mBJ predicts that ordered Sr0.5Ca0.5W0.5Mo0.5O4 [I-4, no. 82] has a calculated direct gap Eg,dir of 4.620 eV.

HSE gives B3As2Sb [P3m1, no. 156] a calculated direct gap Eg,dir of 2.336 eV.

HSE predicts that ordered Sc0.75In0.25N [I4/mmm, no. 139] (under 4.5 GPa pressure) has a calculated direct gap Eg,dir of 1.783 eV.

r²SCAN predicts that MgSnP2O8 [C2/m, no. 12] ((100)-plane biaxial strain: -1.5%, cell clamped out of plane) has a calculated direct gap Eg,dir of 3.937 eV.

r2SCANh gives CaCu2SiSe4 [I-42m, no. 121] a calculated direct gap Eg,dir of 2.416 eV.

HSE predicts that Ag2TiCl6 [R-3, no. 148] (lattice parameters set to Ag2ZrCl6 values) has a calculated direct gap Eg,dir of 2.782 eV.

HISS predicts that ordered Mg0.5Zn0.5Se0.5S0.5 [P1, no. 1] (lattice parameters set to MgCdSeS values) has a calculated direct gap Eg,dir of 2.885 eV.

HSE gives SrBiAsO6 [P312, no. 149] a calculated direct gap Eg,dir of 3.321 eV.

HSE predicts that MgCdSe2 [I-42d] has a calculated direct gap Eg,dir of 2.539 eV.

r²SCAN gives Ga5AlP4As2 [P3m1] (+2% uniaxial strain along [11-20], other dimensions held) a calculated direct gap Eg,dir of 1.151 eV.

LDA predicts that Al3ScO6 [R-3] has a calculated direct gap Eg,dir of 4.591 eV.

DSH predicts that Bi2Te2O7 [C2/m, no. 12] (uniaxial strain ε = -2% along [100]) has a calculated direct gap Eg,dir of 4.932 eV.

rMGGAC gives InB4P3As2 [Imm2] a calculated direct gap Eg,dir of 0.720 eV.

PBEsol+D3(BJ) gives ordered Ga0.5Al0.5As [Cm, no. 8] a calculated direct gap Eg,dir of 1.013 eV.

HISS gives ordered Ba0.5Ca0.5O [P6_3/mmc, no. 194] a calculated direct gap Eg,dir of 5.257 eV, a directionally averaged hole effective mass (harmonic mean) of 0.847 m_0, a Voigt–Reuss–Hill shear modulus of 51.68 GPa, a Young's modulus (Voigt–Reuss–Hill average) of 131.4 GPa, a C11 of 162.4 GPa and a C12 of 68.88 GPa.

LDA gives BaCaBiBr [R-3m, no. 166] a calculated direct gap Eg,dir of 2.167 eV.

LDA gives CaPbTi2O6 [Pmm2, no. 25] a calculated direct gap Eg,dir of 2.705 eV.

rSCAN predicts that ordered ZnS0.75Te0.25 [R3m, no. 160] (uniaxial strain ε = -1.5% along [0001]) has a calculated direct gap Eg,dir of 0.726 eV.

HSE gives MgHfN2 [R-3m, no. 166] (-1.5% [0001] uniaxial strain, lateral dimensions fixed) a calculated direct gap Eg,dir of 3.145 eV.

r²SCAN predicts that Pb3MgGeTe5 [R3m, no. 160] (lattice parameters set to Pb3MgSnTe5 values) has a calculated direct gap Eg,dir of 1.022 eV.

GGA-PBEsol gives Cs2K2ZnAs2 [R-3m, no. 166] (lattice parameters set to Cs2K2ZnSb2 values) a calculated direct gap Eg,dir of 0.629 eV.

In experiments on unstrained In2S3 (β, I41/amd), the smallest direct gap is 2.03 eV (300 K, optical). evGW0@r2SCAN predicts that epsilon-In2S3 (strained +4.5% in shear between [0001] and [1-100]) has a calculated direct gap Eg,dir of 1.728 eV.

HSE gives CoPS [Pmn2_1, no. 31] a calculated direct gap Eg,dir of 1.897 eV.

r2SCAN0 predicts that GaRhF6 [R-3, no. 148] has a calculated direct gap Eg,dir of 5.468 eV.

HSE predicts that SnZnSeTe [Pm, no. 6] has a calculated direct gap Eg,dir of 0.473 eV.

Experimentally, unstrained Sc2O3 (cubic, Ia-3) has a band gap of 6.0 eV. r²SCAN gives Sc2O3 [Pbcn] (on the lattice of In2O3) a calculated direct gap Eg,dir of 4.026 eV.

HSE gives LiTlCl2 [Cmcm] a calculated direct gap Eg,dir of 4.677 eV, a directionally averaged hole effective mass (harmonic mean) of 1.045 m_0, a Voigt–Reuss–Hill shear modulus of 7.68 GPa, a Young's modulus (Voigt–Reuss–Hill average) of 20.54 GPa, a Poisson's ratio (Hill) of 0.338 and a vL (polycrystal) of 2.658 km s⁻¹.

HSE gives La4Sc2O9 [P3m1, no. 156] a calculated direct gap Eg,dir of 4.779 eV and a directionally averaged hole effective mass (harmonic mean) of 4.890 m_0.

In the lab, unstrained AgAlS2 (I-42d) shows a band gap of 3.13 eV (single crystal, room-temperature gap). HISS gives AgAlS2 [P3m1, no. 156] (+1.5% biaxial strain parallel to (0001)) a calculated direct gap Eg,dir of 3.603 eV.

r²SCAN predicts that CdInSbTe [R3m] has a calculated direct gap Eg,dir of 0.455 eV.

LDA+SOC predicts that RbScSe2 [P-3m1, no. 164] has a calculated direct gap Eg,dir of 1.317 eV.

Experiment gives Sc2MgSe4 (Fd-3m) an optical gap of 2.3 eV (a weak edge, below a stronger one near 2.8 eV, at 295 K, from a Tauc plot of absorption, on a powder). LDA predicts that spinel Sc2MgSe4 [Fd-3m, no. 227] has a calculated direct gap Eg,dir of 0.879 eV.